A two-dimensional crystal of 2H-CdI2 (4 ML) was studied in PBE0@PBE, where its calculated Eg equals 3.98 eV. Measurements on CdI2 (P-3m1) find a band gap of 3.48 eV (an indirect gap, at 77 K, by optical absorption, on a single crystal).